DFT results

formula; symmetry; system; experiment; method; remark; result
lanthanum oxysulfate (La₂O₂(SO₄)); C2/c, no. 15; -; a = 14.349, b = 4.285, c = 8.386 Å (powder, neutron and X-ray diffraction, on the paper's own axes); r²SCANh; -; "length of lattice vector a 14.385 angstrom; b lattice parameter 4.282 angstrom; c lattice constant 8.375 angstrom; beta 107.05 deg"
Hf₃Si₂; P4/mbm, no. 127; -; -; vdW-DF3-opt2; -; heat of formation -0.8 eV per atom
Pd3Pb; Pm-3m; -; a = 4.02 Å (synthetic); HSE06; -; length of lattice vector a 4.065 angstrom
B1 manganese(II) oxide; -; -; highest zone-centre phonon = 292 cm⁻¹ (antiferromagnetic, rhombohedrally distorted rocksalt, single crystal, 5 K, far-infrared reflectivity); HSE06; without LO-TO splitting; highest optical phonon frequency at Γ 247 cm⁻¹
NaAsS₂; P2₁/c, no. 14; -; -; PBE+D3; -; "length of lattice vector a 5.734 angstrom; b lattice parameter 11.167 angstrom; c lattice constant 5.513 angstrom; beta 92.59 deg"
lawsonite (CaAl₂Si₂O₇(OH)₂·H₂O); Cmcm, no. 63; -; formation enthalpy = -4859 kJ/mol for CaAl2Si2O7(OH)2(H2O) (lawsonite, 298 K); optB88-vdW; -; heat of formation -2.6 eV per atom
La₅Ge₃; P6₃/mcm, no. 193; -; -; rev-vdW-DF2; -; average volume per atom 30 Å^3/atom
half-Heusler TiPtSn; -; -; a = 6.16 Å (diffraction); PBE; -; length of lattice vector a 6.228 angstrom
GdC2; I4/mmm; -; formation enthalpy = -25 kcal/mol (298 K); r²SCAN+D3; -; heat of formation -0.3 eV per atom
Ag₂In₂GeSe₆; Cc, no. 9; -; a = 12.692, b = 7.492, c = 12.644 Å (on the paper's own axes); HSE06; -; "length of lattice vector a 12.950 angstrom; b lattice parameter 7.630 angstrom; c lattice constant 12.886 angstrom; beta 109.09 deg"
tetragonal thallium indium diselenide; -; -; -; vdW-DF2; -; heat of formation -0.6 eV per atom
scheelite-type BaMoO4; I41/a; on the r2SCAN structure; optical gap = 4.3 eV (scheelite, powder, solid-state synthesis at 900 C, crystallite size 154 nm, UV-Vis absorption); LC-ωPBE; -; calculated minimum direct energy gap 11.17 eV